Simulation summary

crystal  space group  functional  remark  result  experiment
rhombohedral FeBO3(0001) on cubic Na2Se(111)  -  r2SCAN+rVV10  -  work of separation 0.613 J/m2; closest atomic contact across the interface 2.32 Å; interface dipole Δ 2.23 eV  -
Hf6C5  C2/m  r2SCAN meta-GGA  -  magnetic moment per atom 0.0 Bohr magnetons per atom  -
P63/mmc V2GaC(0001) on P63/mmc Ru(10-11), fit 2  -  r2SCAN+rVV10  -  work of separation 6.36 J/m2; closest atomic contact across the interface 2.34 Å; work function difference (V2GaC minus Ru) -0.224 eV  -
hexagonal Pr(0001)/orthorhombic CaBr2(010) contact  -  r2SCAN+rVV10 with HSE06 band edges  this method failed a lab check: a barrier's change between two metals on one substrate; 4f levels left out  barrier height Φ_Bn 1.72 eV; barrier height Φ_Bp 4.17 eV  -
orthorhombic Zr2Se(110) on B3 BeTe(110)  -  r2SCAN+rVV10  this method failed a lab check: work of separation  work of separation 1.41 J/m2  -
cubic GaAs(100) on cubic PbTiO3(100), coincidence cell 2  -  r2SCAN+rVV10  -  work of separation 1.22 J/m2; closest atomic contact across the interface 1.88 Å; interface dipole Δ 0.430 eV  -
In0.3125Al0.6875As0.1875P0.8125/GaAs0.625P0.375 on GaAs(001)  -  HSE06+SOC  -  conduction band offset of GaAs0.625P0.375 with respect to In0.3125Al0.6875As0.1875P0.8125 0.126 eV; valence band offset of In0.3125Al0.6875As0.1875P0.8125 with respect to GaAs0.625P0.375 -0.585 eV; calculated band gap E_g of In0.3125Al0.6875As0.1875P0.8125 2.06 eV; calculated band gap E_g of GaAs0.625P0.375 1.61 eV  -
trigonal Ho2O2Se(01-11) on orthorhombic perovskite GdGaO3(001)  -  r2SCAN+rVV10  -  work of separation 1.24 J/m2; closest atomic contact across the interface 2.21 Å; interface dipole Δ 0.165 eV  -
Sc2CoCuSn2  Pmc21  r2SCAN meta-GGA  -  magnetic moment per atom 0.0 Bohr magnetons per atom  -
Ge(100) with a LaSi2 overlayer  -  r2SCAN with HSE06 band edges  -  barrier height Φ_Bn 0.380 eV; barrier height Φ_Bp 0.273 eV  -
W0.5Mo0.5Se2/HfSSe van der Waals heterostructure  -  r2SCAN+rVV10 with HSE06 band edges  -  conduction band offset of W0.5Mo0.5Se2 with respect to HfSSe 1.08 eV  -
body-centered cubic K(111) on enargite-type Cu3PSe4(010)  -  r2SCAN+rVV10  -  closest atomic contact across the interface 3.07 Å; interface dipole Δ -2.12 eV  -
tetragonal SrGa4(103)/orthorhombic AlInN2(110) [wurtzite (10-10)] contact  -  r2SCAN+rVV10 with HSE06 band edges  this method failed a lab check: a barrier's change between two metals on one substrate  barrier height Φ_Bn 0.273 eV; barrier height Φ_Bp 2.24 eV  -
α-Co2Si(100) on orthorhombic Y3GaO6(110)  -  r2SCAN+rVV10  -  closest atomic contact across the interface 1.84 Å; interface dipole Δ 1.53 eV  -
BaTaO3  Pm-3m  DFT (PBEsol)  -  modulus of elasticity in shear 98 GPa; Young's modulus (Y) 253 GPa  -
cubic NbRuSb(110) with a cubic PbSe(110) overlayer  -  r2SCAN+rVV10 with HSE06 band edges  -  valence band offset of PbSe with respect to NbRuSb -0.320 eV; conduction band offset of PbSe with respect to NbRuSb -1.00 eV  -
monoclinic Al2Ge2O7(11-1) on cubic GeTe(110)  -  r2SCAN+rVV10  -  work of separation 0.275 J/m2; closest atomic contact across the interface 1.85 Å; interface dipole Δ -0.251 eV  -
rhombohedral LiCoO2(10-14) on monoclinic Al2O3(100)  -  r2SCAN+rVV10  -  work of separation 2.44 J/m2; closest atomic contact across the interface 1.89 Å; interface dipole Δ -0.476 eV  -
cubic TiN(100) on rhombohedral Sr2NI(10-14)  -  r2SCAN+rVV10  -  closest atomic contact across the interface 1.91 Å; interface dipole Δ 1.13 eV  -
cubic NiMnSb(100) on cubic CdTe(100)  -  r2SCAN+rVV10  -  closest atomic contact across the interface 2.49 Å; interface dipole Δ -0.858 eV  -
Fm-3m ErSb(100) on P42/mnm RuIn3(001)  -  r2SCAN+rVV10  this method failed a lab check: work of separation  work of separation 0.987 J/m2  -
TiNBr/In2Se3-tet van der Waals heterostructure  -  r2SCAN+rVV10 with HSE06 band edges  unreliable, as it has next to no gap; this method failed a lab check: barrier for holes  valence band offset of In2Se3-tet with respect to TiNBr 1.15 eV  -
I-42m Cu2ZnSiTe4(110) on Cmcm TlI(010)  -  r2SCAN+rVV10  -  work of separation 0.344 J/m2; closest atomic contact across the interface 2.51 Å; interface dipole Δ 0.889 eV  -
tetragonal NbRu(101) on cubic CeO2(110)  -  r2SCAN+rVV10  -  closest atomic contact across the interface 2.08 Å; interface dipole Δ 1.18 eV  -
NbRh on amorphous Al2O3  -  r2SCAN meta-GGA  a learned potential made the glass; this method failed a lab check: effective work function on HfO₂  effective metal work function 4.20 eV  -
carbon in silver at 550 K  -  r2SCAN meta-GGA  -  free energy of grain boundary segregation -0.224 eV; GB segregation energy at the energetically preferred site -0.491 eV; change in crystal volume due to one solute atom 10.6 Å3  -
β-Ta2N(0001) on MgCu2-type ZrW2(111)  -  r2SCAN+rVV10  -  work of separation 7.19 J/m2; closest atomic contact across the interface 2.74 Å; work function difference (Ta2N minus ZrW2) -0.191 eV  -
tetragonal FePd(101) on trigonal MgAl2C2(0001)  -  r2SCAN+rVV10  -  closest atomic contact across the interface 2.11 Å; interface dipole Δ 1.37 eV  -
orthorhombic ZrSi(111) on cubic TaN(100)  -  r2SCAN+rVV10  -  work of separation 2.34 J/m2; closest atomic contact across the interface 2.24 Å; work function difference (ZrSi minus TaN) 1.15 eV  -
trigonal Ni2In3(01-11) on cubic FeCo(110)  -  r2SCAN+rVV10  -  work of separation 2.77 J/m2; closest atomic contact across the interface 2.32 Å; work function difference (Ni2In3 minus FeCo) -0.709 eV  -
face-centered cubic Pt(111) on normal spinel MgIn2S4(100), coincidence cell 2  -  r2SCAN+rVV10  this method failed a lab check: work of separation  work of separation 1.86 J/m2  -
Ga2CdO4  #62  HSE06 hybrid DFT  -  calculated smallest direct gap 3.26 eV; calculated SOC-corrected band gap 3.16 eV  Ga2CdO4 (Fd-3m): band gap = 3.5 eV (powder, diffuse reflectance)